double perovskite La₂MgRhO₆ | hybrid DFT (HSE06) | CBM effective mass 4.10 m₀
orthorhombic KWSbO₆ (space group No. 46) | DFT (r2SCAN) | density-of-states mass of conduction electrons 1.9 m₀ | effective DOS Nc (T = 300 K) 6.6e+19 cm⁻³ | ΔE to next CB 0.77 eV | hole mass 3.3 m₀ | density-of-states mass md* for holes 5.2 m₀ | effective density of states in the valence band at 300 K 3e+20 cm⁻³
hexagonal zirconium zinc oxide Zr₉Zn₄O₃ (space group No. 194) | DFT (r2SCAN) | μ0M 0.070 T | spin polarization P at the Fermi energy -15 %
ScHfGa2 (space group Amm2) | DFT (r2SCAN) | electric field gradient Vzz at Sc 0.93 ×10²¹ V/m² | scandium electric field gradient (EFG) asymmetry parameter 0.87 | Sc quadrupolar coupling constant CQ (absolute value) 4.94 MHz | position of the highest-frequency peak in the scandium NQR spectrum 0.973 MHz | electric field gradient Vzz at Hf 4.34 ×10²¹ V/m² | hafnium electric field gradient (EFG) asymmetry parameter 0.54
MnNiAl2 (space group P4/mmm) | r²SCAN + SOC | spin magnetization 0.65 T; vs observed: Ni0.5Mn0.5Al (alloy, Pm-3m): saturation moment per atom = 0.385 μB (4 K, vibrating sample magnetometry)
Th4PaO10 (space group I4/m) | DFT (r2SCAN) | mh* (ab plane) 9.3 m₀ | c-axis hole effective mass 4.8 m₀
triclinic K₂Co(H₂P₂O₇)₂·2H₂O (space group No. 2) | r²SCAN+U shifted to the HSE06 gap | static refractive index n(0) 1.53 | high-frequency relative permittivity 2.33 | n at 589 nm 1.54 | birefringence Δn at long wavelengths 0.048 | refractive-index anisotropy at 589 nm 0.049 | Abbe value 81
orthorhombic intermetallic MgPdCuAu (space group No. 47) | DFT (r2SCAN) | stiffness matrix element C44 83.9 GPa | stiffness matrix element C55 73.9 GPa | stiffness matrix element C66 64.8 GPa
MgPtAgZn (space group F-43m) | DFT (r2SCAN) | partial DOS of Pt 5d states at EF per eV and Pt atom 0.22 | partial DOS of Ag 4d states at EF per eV and Ag atom 0.040 | partial DOS of Zn 3d states at EF per eV and Zn atom 0.006
monoclinic sodium copper bromide Na₂CuBr₄ (space group No. 12) | r²SCAN+rVV10 shifted to the HSE06 gap | calculated E_onset − Eg 0.18 eV | absorption threshold for vertical transitions at α = 10 μm⁻¹ 2.47 eV | α_dir(589 nm) 0.00 per μm | ideal solar conversion efficiency of a 0.5 micron thick PV cell without phonon-assisted absorption 11.8 %
monoclinic ZrSn(PO₄)₂ (space group No. 12) | DFT (r2SCAN) | phosphorus 3p occupation number per atom 1.0 | DOS-weighted average of E − E_VBM over occupied P 3p states -5.63 eV | oxygen 2p occupation number per atom 5.0 | DOS-weighted average of E − E_VBM over occupied O 2p states -3.42 eV
tetragonal intermetallic Ni₄Cu₄Zn (space group No. 139) | DFT (r2SCAN) | average QTAIM charge of Ni -0.06 e | average QTAIM charge of Cu -0.01 e | average QTAIM charge of Zn 0.28 e
tetragonal intermetallic Ta₂RuPt (space group No. 123) | DFT (r2SCAN) | electric field gradient Vzz at Ta 2.66 ×10²¹ V/m² | tantalum electric field gradient (EFG) asymmetry parameter 0.30 | Ta quadrupolar coupling constant CQ (absolute value) 204 MHz | position of the highest-frequency peak in the tantalum NQR spectrum 43.4 MHz | electric field gradient Vzz at Ru 0.80 ×10²¹ V/m² | ruthenium electric field gradient (EFG) asymmetry parameter 0.00
cubic francium potassium chromium fluoride Fr₂KCrF₆ (space group No. 225) | r²SCAN+U shifted to the HSE06 gap | static refractive index n(0) 1.55 | high-frequency relative permittivity 2.41 | n at 589 nm 1.56 | Abbe value 83 | absorption threshold for vertical transitions at α = 1 μm⁻¹ 8.28 eV | calculated E_onset − Eg 2.41 eV
tetragonal intermetallic MnPt₆In (space group No. 123) | DFT (r2SCAN) | shortest Mn–Pt distance 2.76 angstrom | distance between nearest platinum atoms 2.76 angstrom | shortest Pt–In distance 2.80 angstrom
orthorhombic MnCO₃ (space group No. 62) | r²SCAN+U | ratio of bulk modulus to shear modulus 2.55 | longitudinal speed of sound 6.65 km s⁻¹ | transverse wave speed cT 3.37 km s⁻¹ | vm 3.78 km s⁻¹ | θ_Debye 512 K | minimum lattice thermal conductivity κ_min 1.5 W m⁻¹ K⁻¹
orthorhombic strontium nickel zirconium sulfide SrNiZrS₃ (space group No. 63) | DFT (r2SCAN) | wavelength of the reflectance dip 390 nm | dip reflectance 23 %
tetragonal Sr₂La₄P₃O₂ (space group No. 139) | r²SCAN+rVV10 | avg. Im ε_inter for λ from 800 to 2500 nm 9.8
Ba3Sn2O7 (space group I4/mmm) | r²SCAN shifted to the HSE06 gap | real part of the refractive index at 589 nm with the electric field perpendicular to c 2.00 | index of refraction for c-polarized light (589 nm) 2.02
orthorhombic hafnium niobium germanide Hf₂Nb₃Ge₄ (space group No. 62) | DFT (r2SCAN) | distance between nearest germanium atoms 2.57 angstrom | shortest Nb–Ge distance 2.57 angstrom | shortest Hf–Ge distance 2.76 angstrom
AgGa2 (space group P4/mmm) | DFT (r2SCAN) | partial DOS of Ag 4d states at EF per eV and Ag atom 0.070 | partial DOS of Ga 4s states at EF per eV and Ga atom 0.093 | partial DOS of Ga 4p states at EF per eV and Ga atom 0.30
Hf2RhGa2 (space group C2/m) | DFT (r2SCAN) | gallium 4p occupation number per atom 2.4 | centroid of the occupied Ga 4p PDOS (EF = 0) -2.97 eV
rhombohedral calcium palladium oxide Ca₄PdO₆ (space group No. 167) | DFT (r2SCAN) | stiffness matrix element C11 179 GPa | stiffness matrix element C12 84.6 GPa | stiffness matrix element C13 76.5 GPa | stiffness matrix element C33 255 GPa | stiffness matrix element C44 72.7 GPa | stiffness matrix element C14 13.6 GPa
orthorhombic niobium ruthenium phosphide NbRu₃P₂ (space group No. 26) | DFT (r2SCAN) | niobium 4d occupation number per atom 4.2 | centroid of the occupied Nb 4d PDOS (EF = 0) -3.18 eV | ruthenium 4d occupation number per atom 7.2 | centroid of the occupied Ru 4d PDOS (EF = 0) -3.15 eV | phosphorus 3p occupation number per atom 3.4 | centroid of the occupied P 3p PDOS (EF = 0) -5.75 eV